{"compound": "NbMoAs4", "space_group": "P2/m, No. 10", "method": "PET-OMat-S (machine-learned potential)", "average volume per atom [Å3/atom]": 17.9}
{"compound": "GaB2P2Sb", "space_group": "P3m1", "method": "DFT (r2SCAN)", "average volume per atom [Å3/atom]": 16.7}
{"compound": "HfFe6Sn6", "space_group": "P6/mmm, No. 191", "method": "DFT (PBEsol)", "remark": "not the ground state", "average volume per atom [Å3/atom]": 16.2}
{"compound": "Ag4Ga3", "space_group": "Cm, No. 8", "method": "DFT (PBEsol)", "average volume per atom [Å3/atom]": 16.6}
{"compound": "SrPtTeO6", "space_group": "P312, No. 149", "method": "DFT (PBEsol)", "average volume per atom [Å3/atom]": 14.1}
{"compound": "ThIrAl", "space_group": "P-62m, No. 189", "method": "DFT (PBEsol)", "average volume per atom [Å3/atom]": 20.1}
{"compound": "RbZnP", "space_group": "P63/mmc, No. 194", "method": "DFT (PBEsol)", "average volume per atom [Å3/atom]": 25.5}
{"compound": "Sc3Zn7Ga2", "space_group": "C2/m, No. 12", "method": "DFT (PBEsol)", "average volume per atom [Å3/atom]": 16.1}
{"compound": "UCu2P2", "space_group": "P-3m1, No. 164", "method": "DFT (r2SCAN)", "average volume per atom [Å3/atom]": 16.9}
{"compound": "LaY2ScO6", "space_group": "Cm, No. 8", "method": "hybrid DFT (HSE06)", "average volume per atom [Å3/atom]": 13.9}
{"compound": "ZnGaNO", "space_group": "Pmc21", "method": "vdW-DF-cx", "average volume per atom [Å3/atom]": 11.9}
{"compound": "Ca4Pt2Pd", "space_group": "R-3m", "method": "DFT (PBEsol)", "average volume per atom [Å3/atom]": 23.2}
{"compound": "InGaO3 II", "method": "MACE-MPA-0 (machine-learned potential)", "average volume per atom [Å3/atom]": 12.0, "experiment": "volume = 11.42 Å³/atom (diffraction)"}
{"compound": "Pt2PdNi4", "space_group": "R3m, No. 160", "method": "PET-OMat-S (machine-learned potential)", "average volume per atom [Å3/atom]": 13.1}
{"compound": "ScMn2Al5", "space_group": "I4/mmm, No. 139", "method": "DFT (PBEsol)", "average volume per atom [Å3/atom]": 14.8}
{"compound": "Ni2MnFe", "space_group": "P4/mmm", "method": "DFT (PBEsol)", "average volume per atom [Å3/atom]": 10.7}
{"compound": "Ni6Zn2C", "space_group": "Fm-3m, No. 225", "method": "DFT (PBEsol)", "average volume per atom [Å3/atom]": 10.4}
{"compound": "Heusler TiFe2Al", "method": "DFT (PBEsol)", "average volume per atom [Å3/atom]": 11.9}
{"compound": "Nb3Co4Ag", "space_group": "C2/m, No. 12", "method": "DFT (r2SCAN)", "remark": "doubtful", "average volume per atom [Å3/atom]": 14.2}
{"compound": "Hf2TiSiC4", "space_group": "P3m1, No. 156", "method": "MACE-MPA-0 (machine-learned potential)", "remark": "doubtful: it relaxed to a cell whose proportions differ from the given one's by over 8%", "average volume per atom [Å3/atom]": 13.7}
{"compound": "RbKIn2Sb2H2", "space_group": "Pm, No. 6", "method": "DFT (r2SCAN)", "average volume per atom [Å3/atom]": 30.1}
{"compound": "Cs4Pb4I7Cl5", "space_group": "Pm, No. 6", "method": "DFT (PBEsol)", "average volume per atom [Å3/atom]": 40.2}
{"compound": "B4AsP3", "space_group": "P-43m, No. 215", "method": "DFT (r2SCAN)", "average volume per atom [Å3/atom]": 12.1}
{"compound": "Rh2NiAl", "space_group": "Fm-3m, No. 225", "method": "DFT (PBEsol)", "average volume per atom [Å3/atom]": 12.7}